scandium titanium oxide (Sc2TiO5) (No. 36) / r²SCAN / E_form: -3.68 eV/atom
Sc-Ru-Al compound ScRu3Al2 (No. 164) / GGA-PBEsol / E_form: -0.58 eV/atom
Sc-Au-Ga compound Sc2Au3Ga5 (No. 72) / r²SCAN / E_form: -0.48 eV/atom
NiSbO4 (No. 65) / r²SCAN / E_form: -1.28 eV/atom
HoRu3C (Pm-3m) / r²SCAN / E_form: -0.28 eV/atom
Nb-Ni-Ga compound Nb4NiGa (No. 124) / r²SCAN / E_form: -0.24 eV/atom
TbPO4 (P21/c) / r²SCAN / E_form: -3.29 eV/atom; vs measured: TbPO4 (I41/amd): formation enthalpy -1969 kJ/mol (powder, 298.15 K, oxide-melt solution calorimetry)
BiAlTeCl4 (No. 82) / r2SCAN+rVV10 / E_form: -1.36 eV/atom
NaCaSiO3(OH) (No. 4) / r2SCANh / E_form: -2.64 eV/atom
AlB2-type thorium disilicide / r²SCAN / E_form: -0.63 eV/atom; vs measured: formation enthalpy -174.1 kJ/mol (hexagonal, 298 K)
NbTe4Br (C2/c) / r2SCAN+rVV10 / E_form: -0.45 eV/atom
lithium nickel fluoride (Li2Ni3F8) (No. 212) / r²SCAN / E_form: -2.50 eV/atom